Simulation summary

Q: What does r2SCAN meta-GGA give for platinum?
A: The K_0 is 266 GPa.
Experiment gives Pt (Fm-3m) a bulk modulus of 275.3 GPa.

Task: estimate the MACE-MPA-0+D3(BJ) (machine-learned potential) result for FeMgSrH6 in #216.
Answer: K_0 66 GPa

Q: What does SevenNet-l3i5 (machine-learned potential) give for ZnMg3O4 in #221?
A: The K_0 is 154 GPa.

Task: estimate the Stillinger-Weber (force field) result for Hg2Zn5SeTe6 in #44.
Answer: K_0 53 GPa

Q: What does DFT (PBE) give for SnGe3Si2N8 in Pm?
A: The K_0 is 167 GPa.

Q: What does PET-OMAD-S (machine-learned potential) give for BaTiAg2Sb4 in P4mm?
A: The K_0 is 56 GPa.

Task: estimate the DFT (PBEsol) result for FeGa4 in Im-3m (remark: doubtful).
Answer: K_0 108 GPa

Q: What does PET-OMat-S (machine-learned potential) give for TaC in P63/mmc?
A: The K_0 is 241 GPa.
When TaC (Fm-3m) is measured, the bulk modulus is 330 GPa.

Q: What does PET-OMat-S (machine-learned potential) give for PtTi2ZrSi4 in #6?
A: The K_0 is 119 GPa.

Task: estimate the PET-OMat-S (machine-learned potential) result for Ga8P5As3 in #6.
Answer: K_0 68 GPa

Task: estimate the PET-OMat-S (machine-learned potential) result for Al7Co in #187.
Answer: K_0 83 GPa

Task: estimate the PET-OMat-S (machine-learned potential) result for CsBiO3 in Pm-3m (on the lattice of RbBiO3).
Answer: K_0 102 GPa

Task: estimate the PET-OMat-S+D3(BJ) (machine-learned potential) result for Ga5PAs4 in Cm.
Answer: K_0 68 GPa

Task: estimate the PET-OMat-S (machine-learned potential) result for HgCdSTe in R3m.
Answer: K_0 38 GPa

Q: What does PET-OMAD-S (machine-learned potential) give for Ti3HfSi8 in #25?
A: The K_0 is 133 GPa.

Q: What does PET-OMat-S (machine-learned potential) give for PbLaNi2S6 in Fm-3m?
A: The K_0 is 86 GPa.

Task: estimate the DFT (PBE) result for niobium arsenide in #109.
Answer: K_0 163 GPa
In the lab, NbAs (I41md) shows a bulk modulus of 180 GPa (tetragonal, high-pressure XRD).

Q: What does DFT (PBE) give for MoNb in #65?
A: The K_0 is 215 GPa.

Q: What does DFT-LDA give for indium(III) arsenide in #205?
A: The K_0 is 61 GPa.
In the lab, InAs (4-coordinated, F-43m) shows a bulk modulus of 59.2 GPa.

Task: estimate the DFT (PBEsol) result for β-molybdenum disilicide in #180.
Answer: K_0 222 GPa
Experiment gives MoSi2 (I4/mmm) a bulk modulus of 210 GPa.

Task: estimate the MACE-MPA-0 (machine-learned potential) result for CoRu5Mo2 in #38.
Answer: K_0 285 GPa

Task: estimate the SevenNet-l3i5 (machine-learned potential) result for Ga2InBiO6 in #164.
Answer: K_0 156 GPa

Q: What does DFT (PBE) give for SnGeSi2O8 in #10?
A: The K_0 is 230 GPa.

Q: What does PET-OMat-S (machine-learned potential) give for TiIn2MnO6 in #187?
A: The K_0 is 107 GPa.